Simulation summary

r²SCAN+SOC predicts that CsAgPo (P4/nmm) (+3% biaxial strain in the (001) plane, other dimensions held) has a theoretical minimum vertical band gap of 0.228 eV.
PET-MAD-S 1.6 (machine-learned potential) predicts that ordered Cd0.6Zn0.4Se0.2S0.2Te0.6 (Cm) has a lowest optical-branch frequency at the BZ center (negative for an imaginary mode) of 33.79 cm⁻¹.
DFT-r2SCAN predicts that Au2In2PdSb (R3m) has a crystal density of 10.41 g/cm^3, an average nearest-neighbor distance of 2.726 Å, an a-axis length of 4.549 Å, a lattice constant c of 22.74 Å and an average Pd-site bond length (4 nearest neighbors) of 2.864 Å.
HSE06+D3(BJ) predicts that 1T-stannic sulfide (-1% uniaxial strain along [1-100]) has a theoretical minimum vertical band gap of 2.773 eV. In experiments on unstrained SnS2 (P-3m1), the smallest direct gap is 2.88 eV (optical measurement).
CHGNet 0.3.0 (machine-learned potential) predicts that ScFeO3 (R-3c) (remark: without LO-TO splitting) has a highest optical phonon frequency at Γ of 643 cm⁻¹.
PET-OMat-S (machine-learned potential) predicts that TiMoN2 (Amm2) has a formation energy from the elements of -1.12 eV per atom.
DSH predicts that GeSiS4 (I-4) has a theoretical Eg of 4.35 eV.
DFT-PBEsol gives YbHgSn (P6_3mc) (+2% biaxial strain in the (0001) plane) a lowest optical-branch frequency at the BZ center (negative for an imaginary mode) of 49.47 cm⁻¹.
DFT (LDA) gives PbCdTe2 (P3m1) a directionally averaged hole effective mass (harmonic mean) of 0.566 m_0.
DFT-r2SCAN gives CdPt5As (P4/mmm) (remark: without LO-TO splitting) a highest optical phonon frequency at Γ of 226 cm⁻¹.
OFR2 predicts that MnRhCoSi (F-43m) has a formation energy from the elements of -0.51 eV per atom.
BEEF-vdW predicts that CsInZrF6 (C2) has a V/N of 24.8 Å^3/atom.
DFT-r2SCAN predicts that Cs2AgF3 (Immm) has a V/N of 22.3 Å^3/atom.
rev-vdW-DF2 predicts that SrMg3Pd2 (P6/mmm) has a V/N of 21.8 Å^3/atom.
r²SCAN+D3(BJ) gives MgCdZn2S4 (R3m) a theoretical minimum vertical band gap of 2.222 eV.
DFT-r2SCAN gives ordered ZnSe0.25Te0.75 (Cmmm) an average DOS within approximately ±0.2 eV of the Fermi level of 0.403 states/eV per atom.